r2SCAN+rVV10 predicts that Rb2Tl2Se5 (C2/c) (remark: the crystal is unstable) has an energy liberated on incorporation of O2 of 3.56 eV per molecule.
r2SCAN predicts that AuCs2CuO2 (No. 69) has a total magnetic moment per atom of 0.00 μB per atom.
r2SCAN+U gives CoLa2O6Ti (No. 14) a total magnetic moment per atom of 0.00 μB per atom.
Measurements on SrAl2O4 (P21) find a volume of 13.71 Å³/atom (diffraction). r2SCAN predicts that SrAl2O4 (C2) has an atomic volume of 14.4 Å³ per atom.